Computed values

MgZn2WN4 (magnesium zinc tungsten nitride) (space group I-42m, No. 121) / PET-MAD-S 1.6 (machine-learned potential) / shear modulus (Hill average): 68.29 GPa / Young's modulus (Hill average): 176.7 GPa / elastic constant C11: 207.7 GPa / elastic constant C12: 109.4 GPa / elastic constant C13: 115.6 GPa / elastic constant C33: 191.4 GPa
C4H8N10O8 (space group P-1, No. 2) / r2SCAN+D3(BJ) / lattice constant a: 5.765 Å / lattice constant b: 7.297 Å / lattice constant c: 8.185 Å / density: 1.897 g/cm³ / mean distance to the nearest neighbour: 1.197 Å [experiment: a = 5.769, b = 7.321, c = 8.406 Å (single crystal, 296 K, single-crystal X-ray diffraction, on the paper's own axes)]
V2MoO8 (space group Cmm2) / PET-MAD-S 1.6 (machine-learned potential) / volume: 13.3 Å³/atom [experiment: volume = 13.18 Å³/atom (diffraction)]
ZrMoSnS6 (zirconium molybdenum tin sulfide) (space group P3m1, No. 156) / optPBE-vdW (remark: doubtful: it includes the strain energy of another functional's geometry) / formation energy: -0.92 eV/atom
Ca3Nb2O8 (calcium niobium oxide) (space group R-3m, No. 166) / DFT (LDA) / electron effective mass: 0.47 m_e
Ag2SnGeSi2P6 (space group P1, No. 1), P1 order with 50% unlike pairs / DFT-PBEsol / formation energy: -0.05 eV/atom
chalcopyrite cadmium germanium phosphide (space group I-42d, No. 122) / DFT-PBEsol / volume: 22.2 Å³/atom [experiment: volume = 22.15 Å³/atom (diffraction)]
intermetallic Ag2CuAl6 (space group Immm, No. 71) / DFT-PBEsol / lowest optical phonon at the zone centre (negative if imaginary): 93.21 cm⁻¹
CF5NS2 (space group P-1, No. 2), +1% biaxial strain in the (100) plane / r2SCAN+D3(BJ) / electron effective mass: 3.26 m_e
NaRhS2 (space group R-3m) / DFT-PBEsol / elastic Debye temperature: 361.4 K
Ag2CaSiSSe3 (space group Cm, No. 8) / DFT (LDA) / electron effective mass: 0.18 m_e
MoNi3 (space group R-3m) / MACE-MPA-0 (machine-learned potential) / shear modulus (Hill average): 68.78 GPa / Young's modulus (Hill average): 185.4 GPa / elastic constant C11: 304.7 GPa / elastic constant C12: 175.5 GPa / elastic constant C13: 129.4 GPa / elastic constant C33: 353.6 GPa